DFT results

formula	symmetry	system	theory	remark	result	experiment
C₁₆H₂₂Br₆F₂P₂Sn	P1̄, no. 2	-	rVV10	-	frequency of the lowest Γ-point optical mode (negative values denote imaginary frequencies) 24.99 cm⁻¹	-
Ni₁₃CoIr₂	P4/mmm, no. 123	-	rev-vdW-DF2	-	electronic density of states near the Fermi level (within about 0.4 eV) 1.686 states/eV per atom; near-EF spin polarization -42.38 %; largest on-site spin moment 1.707 μ_B	-
HfNiSi₂	Pmn2₁, no. 31	-	PBEsol+DMFT	-	calculated bandgap 0.00 eV	-
MoAu₂	Cmcm, no. 63	-	EAM (force field)	-	frequency of the lowest Γ-point optical mode (negative values denote imaginary frequencies) 48.74 cm⁻¹	-
VSe	P6₃/mmc, no. 194	(0001) biaxial strain, ε = +2%	r2SCAN meta-GGA	not the ground state	atomic volume 19.8 Å^3/atom	unstrained VSe (P63/mmc): volume 16.59 Å³/atom (diffraction)
HfCo₄Ge₆	I4̄2m, no. 121	-	GGA-PBEsol	-	atomic volume 14.5 Å^3/atom	-
CrZrN₂	C2/m, no. 12	++− spin pattern	GGA-PBEsol	-	electronic density of states near the Fermi level (within about 0.4 eV) 0.473 states/eV per atom; near-EF spin polarization 1.82 %; largest on-site spin moment 2.153 μ_B; E − E(FM start) 119.1 meV per Cr atom	-
CaTeF6	C2/m	-	r2SCAN meta-GGA	-	atomic volume 19.0 Å^3/atom	-
LuCuO₃	R3̄c, no. 167	-	SevenNet-l3i5 (machine-learned potential)	-	atomic volume 10.5 Å^3/atom	-
Hf₃PtS₈	P3̄m1, no. 164	-	TASK	-	calculated bandgap 1.52 eV	-
GeBi₂Sb₂Se₇	P3̄m1, no. 164	-	r2SCAN+rVV10	-	formation energy -0.32 eV atom⁻¹	-
InBi	P4/nmm, no. 129	(100) biaxial strain, ε = -3.6%	r2SCAN+D3(BJ)	doubtful	average vF 6.167 10⁵ m/s	-
Ni₄CoAl₅	P4/mmm, no. 123	same cell size and shape as Ni₄AgAl₅	MS-PBEl	-	electronic density of states near the Fermi level (within about 0.2 eV) 0.454 states/eV per atom	-
ordered AlAs₀.₄Sb₀.₆	R3̄m, no. 166	-	HSE06 hybrid DFT	-	calculated bandgap 0.00 eV	-
Ge₄Si₇C	P3m1, no. 156	-	HISS	-	calculated lowest direct bandgap 0.226 eV	-
ZrPd₅Ga	P4/mmm, no. 123	-	HSE06 hybrid DFT	-	calculated bandgap 0.00 eV	-
ZrIr	Pmma, no. 51	-	GGA-PBEsol	-	formation energy -0.80 eV atom⁻¹	-
MoNb₂AlC₃	R3m, no. 160	-	PET-OMat-S (machine-learned potential)	-	formation energy -0.16 eV atom⁻¹	-
Bi₃NbO₇	C222₁, no. 20	(010) biaxial strain, ε = +0.8%	r2SCAN meta-GGA	-	atomic volume 15.0 Å^3/atom	-
MnRh₂Pb₄	P4/mmm, no. 123	-	MACE-MPA-0 (machine-learned potential)	not the ground state	GH 22.16 GPa; E_Hill 60.16 GPa; elastic stiffness c11 104.9 GPa; elastic stiffness c12 57.75 GPa; elastic stiffness c13 50.78 GPa; elastic stiffness c33 104.5 GPa	-
Ti₃VRu₂Si₄	Amm2, no. 38	+1.5% [010] uniaxial strain	r2SCAN meta-GGA	-	lattice parameter a 3.807 angstrom; lattice constant b 8.870 angstrom; c-axis length 8.551 angstrom; D_calc 5.854 g/cm3; average nearest-neighbor distance 2.448 angstrom; shortest V–neighbor distance in the first coordination shell 2.505 angstrom	-
BaRhO₆Br	P312, no. 149	-	MS2	-	calculated lowest direct bandgap 1.173 eV	-
wurtzite CdTe	-	strained +3% in shear between [0001] and [112̄0]	GGA-PBEsol	-	reciprocal of the direction-averaged inverse hole effective mass 0.169 m_0; ΔE vs. the undeformed cell 1.110 meV/atom; τ_shear 0.355 GPa	unstrained CdTe (zincblende, F-43m): hole mass 0.66 m_e
Ru₃PtNi₂	Cmmm, no. 65	-	GGA-PBEsol	-	D_calc 13.38 g/cm3; average nearest-neighbor distance 2.573 angstrom; lattice parameter a 3.693 angstrom; lattice constant b 11.01 angstrom; c-axis length 3.760 angstrom; mean bond length between the Ru site and its 12 nearest neighbours 2.622 angstrom	-
La₂ZnSi	P4/mmm, no. 123	-	PBEsol+SOC	doubtful	electronic density of states near the Fermi level (within about 0.2 eV) 0.560 states/eV per atom	-
TiMnRh₂	P4/mmm, no. 123	-	GGA-PBEsol	not the ground state; doubtful	electronic density of states near the Fermi level (within about 0.2 eV) 0.796 states/eV per atom; near-EF spin polarization 7.78 %	-
SrAuO₂	C2/m, no. 12	-1.5% [010] uniaxial strain	MS-B86bl	-	ΔE vs. the undeformed cell 1.730 meV/atom; applied uniaxial stress (σ > 0 for tension) -2.084 GPa	-
CeP5	P21/m	-	GGA-PBEsol	-	lattice parameter a 4.464 angstrom; lattice constant b 9.429 angstrom; c-axis length 5.499 angstrom; D_calc 4.526 g/cm3; average nearest-neighbor distance 2.312 angstrom; ∠(a, c) of the conventional cell 110.7 degrees	-
Ti2MoWAg6Al6	Fmmm	+2.4% uniaxial strain along [010]	mBEEF	-	electronic density of states near the Fermi level (within about 0.4 eV) 0.641 states/eV per atom	-
Fe₂NiB	I4̄, no. 82	+0.5% [001] uniaxial strain	r2SCAN meta-GGA	-	lattice parameter a 8.531 angstrom; c-axis length 4.255 angstrom; D_calc 7.774 g/cm3; average nearest-neighbor distance 2.129 angstrom; shortest B–neighbor distance in the first coordination shell 2.114 angstrom; maximum distance from B to its first-shell neighbors 2.232 angstrom	-
Y₅O	R3̄m, no. 166	-	GGA-PBEsol	-	formation energy -0.95 eV atom⁻¹	-
AgHg₂ScSe₂S₂	P1, no. 1	-	HSE06 hybrid DFT	-	calculated lowest direct bandgap 1.715 eV	-